At the DFT-PBEsol level, tetragonal Pd3FePt4 in P4/mmm (in the unit cell of Mn3FePt4) shows a magnetic moment per atom of 0.45 μB/atom.

According to DFT-PBEsol, rhombohedral Fe4CoSn2 in R-3m has a magnetic moment per atom of 1.39 μB/atom.

According to DFT-PBEsol, tetragonal Mn2Mo3Pt2Ni3 in P4/mmm (remark: doubtful: a reported test of magnetic order or of stability may not show what is said of it) has a magnetic moment per atom of 0.75 μB/atom.

According to DFT-PBEsol, orthorhombic Pd4NiCoSn2 in Pmmm has a magnetic moment per atom of 0.15 μB/atom.

At the EV93 level, orthorhombic MnFe3Ni8 in Fmmm ([001]–[010] shear strain: +1.5%) shows a magnetic moment per atom of 1.38 μB/atom.

According to DFT-r2SCAN, cubic VFeCoGa in F-43m (uniaxially strained by -1.6% along [001]) (remark: doubtful) has a magnetic moment per atom of 0.26 μB/atom.

At the DFT (LDA) level, tetragonal FeCo5Au2N2 in I4/mmm shows a magnetic moment per atom of 0.92 μB/atom.

According to mBEEF, TiNi7 in P-6m2 has a magnetic moment per atom of 0.33 μB/atom.

According to mBEEF, tetragonal CrPd9Au2 in I4/mmm (I4/mmm ordering, 67% unlike pairs) (remark: doubtful) has a magnetic moment per atom of 0.24 μB/atom.

At the revTPSS level, tetragonal Pb3NiN2O in P4/mmm shows a magnetic moment per atom of 0.13 μB/atom.

According to DFT-r2SCAN, Fe2Rh5Ni in I4/mmm (remark: doubtful) has a magnetic moment per atom of 0.00 μB/atom.

At the DFT-PBEsol level, orthorhombic V2Mn2FeAl in Cmcm (in the unit cell of Nb2Mn2FeAl) (remark: doubtful) shows a magnetic moment per atom of 0.45 μB/atom.

At the WC level, cubic PuPt2 in Fd-3m shows a magnetic moment per atom of 1.72 μB/atom.

According to DFT-r2SCAN, VF4 in P21/c (spins ferromagnetic) has a magnetic moment per atom of 0.20 μB/atom.

At the HSEsol level, orthorhombic FeSn2TaO8 in Immm (remark: not the ground state) shows a magnetic moment per atom of 0.42 μB/atom.

At the DFT-PBEsol level, rhombohedral LaFeO3 in R-3c (magnetic moments in a 90° spiral) shows a magnetic moment per atom of 0.00 μB/atom. As measured, LaFeO3 (orthorhombic perovskite, Pnma) has a saturation moment per atom of 0.0088 μB (single crystal, in a saturating field, weak ferromagnetic moment of canted antiferromagnet, bulk).

At the GAM level, orthorhombic HfMnCoPt in Pmmm shows a magnetic moment per atom of 0.97 μB/atom.

According to rVV10, cubic C4H12Br4FeP in F-43m (at a pressure of 1 GPa) has a magnetic moment per atom of 0.23 μB/atom.

According to rVV10, orthorhombic FePt2Pd in Pmmm (in the unit cell of FePt2Ni) has a magnetic moment per atom of 0.91 μB/atom.

At the DFT (LDA) level, tetragonal Co2FeB2 in P4/mbm shows a magnetic moment per atom of 0.40 μB/atom.

According to r²SCAN-L, L10 NiPt in P4/mmm (+2.4% biaxial strain in the (100) plane, other dimensions held) has a magnetic moment per atom of 0.57 μB/atom. In experiments on unstrained NiPt (disordered, Fm-3m), the saturation moment per atom is 0.25 μB (disordered, vibrating sample magnetometer).

According to DFT-PBEsol, orthorhombic Mn5CoIn6 in Immm has a magnetic moment per atom of 1.23 μB/atom.

At the DFT-r2SCAN level, trigonal Co2Pt7 in P-31m shows a magnetic moment per atom of 0.72 μB/atom.

According to DFT-PBEsol, CaCoAuSi2 in I-4m2 has a magnetic moment per atom of 0.21 μB/atom.

According to TPSS, L12 Ni3In ([110]–[001] shear strain: +3.6%) has a magnetic moment per atom of 0.19 μB/atom.

At the B3LYP level, rhombohedral SrVF6 in R-3m (spins antiparallel between neighbouring (10-11) planes) shows a magnetic moment per atom of 0.00 μB/atom.

According to AM05, cubic Ti2FeGa in F-43m (in the unit cell of Mn2FeGa) has a magnetic moment per atom of 0.03 μB/atom.

At the r²SCAN+rVV10 level, orthorhombic CoAg5 in Cmmm (remark: not the ground state) shows a magnetic moment per atom of 0.32 μB/atom.

At the DFT (LDA) level, ilmenite NiTiO3 in R-3 (at 12 GPa) shows a magnetic moment per atom of 0.40 μB/atom. Measurements on NiTiO3 (R-3) at ambient pressure find a saturation moment per atom of 0.446 μB (in a saturating field, 1.5 K, pulsed-field magnetisation).

According to DFT-PBEsol, triclinic Fe4Co6Pd5Pt in P-1 has a magnetic moment per atom of 1.47 μB/atom.

According to rev-vdW-DF2, monoclinic HgMnCl6 in C2/m has a magnetic moment per atom of 0.38 μB/atom.

At the DFT-HSE06 level, tetragonal WCo4 in I4/m shows a magnetic moment per atom of 1.13 μB/atom.